With WC, we obtain for Ru3O8 (Cmmm) a density of states within about 0.4 eV of the Fermi level of 0.536 states/eV per atom.
With GGA-PBE, we obtain for NaLiO (I4/mmm) a volume of 15.6 Å³/atom.
Calculations on cubic potassium aluminate with r²SCAN yield a volume of 15.9 Å³/atom. Measurements on KAlO2 (Pbca) find a volume of 14.35 Å³/atom (diffraction).
Calculations on thallium gallium telluride (TlGaTe2) (R-3m) with GGA-PBEsol yield a density of 7.840 g/cm³, a mean distance to the nearest neighbour of 2.958 Å, a lattice constant a of 4.151 Å, a lattice constant c of 22.54 Å and a mean distance from the Tl site to its 6 nearest neighbours of 3.250 Å.
Calculations on potassium tetrafluoronickelate (K2NiF4) (I4/mmm) with GGA-PBEsol yield a volume of 14.7 Å³/atom. In the lab, it shows a volume of 15.06 Å³/atom (diffraction).
Calculations on rutile germania with GGA-PBE yield a density of 5.934 g/cm³, a mean distance to the nearest neighbour of 1.900 Å, a lattice constant a of 4.489 Å, a lattice constant c of 2.906 Å and a mean distance from the Ge site to its 6 nearest neighbours of 1.917 Å. Experiment gives GeO2 (P42/mnm) a density of 6.279 g/cm³ (rutile structure, 298 K) and a = 4.395, c = 2.859 Å (rutile).
With GGA-PBE, we obtain for Al1 W3 (Immm) a volume of 15.8 Å³/atom.
With PET-OMAD-S (machine-learned potential), we obtain for Ag3 In3 Sn2 (Pmm2) a volume of 22.3 Å³/atom.
With GGA-PBEsol, we obtain for Ge1 Hf3 O8 (P2/m) (at 3 GPa) a hole mass (harmonic mean over directions) of 1.738 m_e.
With GGA-PBEsol, we obtain for WMoN2 (P3m1) a volume of 9.9 Å³/atom.
Calculations on SiNb2N3 (P-3m1) with GGA-PBE yield a density of states within about 0.4 eV of the Fermi level of 0.333 states/eV per atom.
Calculations on C2 Ge1 Si3 (Cc) (+2.4% biaxial strain in the (001) plane, other dimensions held) with GGA-PBEsol yield an energy relative to the unstrained cell of 17.80 meV/atom and a mean in-plane stress, positive in tension of 8.915 GPa.